Calculated properties

When TiAu (Pm-3m) is measured, the volume is 17.23 Å³/atom (diffraction). According to r²SCAN, B2 TiAu (Pm-3m) has an average volume per atom of 17.3 Å3/atom.
According to MACE-MPA-0 (machine-learned potential), trigonal HgZnSe2 (P3m1) (+1.6% biaxial strain in the (10-10) plane) has a total energy per atom referenced to zero strain of 3.228 meV per atom and a half-trace of the in-plane stress tensor (compression negative) of 1.188 GPa.
At the revPBE level, orthorhombic Nb3TaO8 (C222) (+2% biaxial strain in the (100) plane) (remark: doubtful) shows an electronic density of states near the Fermi level (within about 0.4 eV) of 0.230 states/eV per atom.
According to PBEsol, orthorhombic Zr4O7S (Pmm2) has an average volume per atom of 13.1 Å3/atom.
At the PBE level, HfTi3N2 (Amm2) (+1% biaxial strain in the (010) plane) shows an electronic density of states near the Fermi level (within about 0.2 eV) of 0.483 states/eV per atom.
At the PBE level, monoclinic In2Al2As2SbP (Pm) shows a distance from phosphorus to the closest atom in its first coordination shell of 2.414 Å and a maximum distance from P to its first-shell neighbors of 2.635 Å.
According to MACE-MPA-0 (machine-learned potential), monoclinic La3Al3N2O6 (Cm) has an average volume per atom of 15.4 Å3/atom.
At the PBEsol level, monoclinic FeCoNi2B4 (Pm) shows an average volume per atom of 7.7 Å3/atom.
According to PBE, SnGe (I-4m2) (+0.5% biaxial strain in the (110) plane) has a perpendicular strain ε⊥ along the (110) normal of -0.314 %.
At the PBEsol level, trigonal MgZn3O4 (P3m1) (-1.2% biaxial strain in the (0001) plane) (remark: doubtful: the differences between the cells may be largely numerical noise or rounding) shows a me* of 0.20 m_e.
According to rev-vdW-DF2, monoclinic AlB4N4P (Cm) has a distance from nitrogen to the closest atom in its first coordination shell of 1.411 Å and a maximum distance from N to its first-shell neighbors of 1.544 Å.
At the PBE+D3(BJ) level, trigonal Al3PAs2 (P3m1) shows a me* of 0.32 m_e.
According to PBEsol, tetragonal Lu2ScAlO6 (P4/mmm) has an average volume per atom of 11.0 Å3/atom.
According to PW91, orthorhombic GaAl2AsSb2 (Imm2) has a calculated min. direct gap of 0.541 eV.
At the PBE level, tetragonal InAlSb2 (P-4m2) (remark: without LO-TO splitting) shows a highest phonon wavenumber at q = 0 (without LO–TO splitting) of 303 cm⁻¹.
At the MACE-MPA-0 (machine-learned potential) level, cubic ZnCd3Te4 (P-43m) shows a G_Hill of 13.21 GPa, a Young's modulus E in the Hill approximation of 35.33 GPa, a second-order elastic constant C11 of 46.00 GPa, a second-order elastic constant C12 of 31.18 GPa, a second-order elastic constant C44 of 19.45 GPa and an isotropic Poisson ratio (VRH) of 0.337.
Measurements on GeO2 (rutile, P42/mnm) find a band gap of 4.6 eV (single crystal, spectroscopic ellipsometry). At the LDA level, GeO2 (Cc) shows a calculated bandgap of 3.21 eV.
According to PW91, rhombohedral Mg2Ni3P (R-3m) (+1.5% uniaxial strain along [0001]) has a calculated bandgap of 0.00 eV.
At the GFN1-xTB (tight binding) level, tetragonal GeSi2 (I-4m2) (remark: without LO-TO splitting) shows a highest phonon wavenumber at q = 0 (without LO–TO splitting) of 433 cm⁻¹.
At the SevenNet-0 (machine-learned potential) level, Mn2FePd9 (P4/mmm) shows an average volume per atom of 15.1 Å3/atom.
At the PET-OMat-S (machine-learned potential) level, monoclinic Ge5C3 (Pm) (at 3 GPa) shows an average volume per atom of 13.9 Å3/atom.
At the PBE level, B1 TaC (+1.5% biaxial strain in the (110) plane) shows an electronic density of states near the Fermi level (within about 0.2 eV) of 0.312 states/eV per atom and an avg. Fermi velocity vF of 9.531 10⁵ m/s.
At the r²SCAN level, cubic HgTe (F-43m) (+1.6% uniaxial strain along [001]) shows a lowest q = 0 optical phonon frequency ν_opt (minus sign if imaginary) of 100.4 cm⁻¹.
At the r²SCAN level, tetragonal TaWCo6 (P4/mmm) (+0.8% biaxial strain in the (001) plane) shows an average volume per atom of 11.6 Å3/atom.